First-principles data

Task: estimate the r2SCAN result for Ba$_{3}$MnNb$_{2}$O$_{9}$ (P-3m1).
Answer: largest spin moment on one atom 4.490 μB
When Ba3MnNb2O9 (P-3m1) is measured, the ordered moment is 4.91 μB (for Mn, 1.5 K, neutron powder diffraction).

Q: What does PBEsol give for BaSrHfZrO$_{6}$ (Pmmm)?
A: The volume is 14.2 Å³ per atom.

Task: estimate the HSE06 result for Sc2GaAl2Sb5 (Imm2).
Answer: calculated band gap 1.30 eV

Q: What does HSE06@PBE give for HfSi$_{5}$N$_{8}$ (Pm) (+3.6% equibiaxial strain in (001))?
A: The calculated band gap is 4.31 eV.

Task: estimate the MACE-MPA-0 (machine-learned potential) result for Hf2V2CN3 (C2/m) (+2% biaxial strain in the (100) plane).
Answer: volume 10.9 Å³ per atom

Task: estimate the PBEsol result for Nb$_{4}$AlSiC$_{2}$ (Pm) (under an applied pressure of 20 GPa).
Answer: lattice constant a 4.641 Å, lattice constant b 2.998 Å, lattice constant c 7.380 Å, density 7.364 g/cm³, mean distance to the nearest neighbour 2.171 Å and mean distance from the Nb site to its first shell of neighbours 2.175 Å

Task: estimate the PBEsol result for NbRu$_{2}$IrO$_{8}$ (Imm2).
Answer: density of states within about 0.4 eV of the Fermi level 0.480 states/eV per atom

Q: What does PBE give for Al$_{3}$InN$_{4}$ (C2/m) (remark: without LO-TO splitting)?
A: The highest zone-center phonon is 698 cm⁻¹.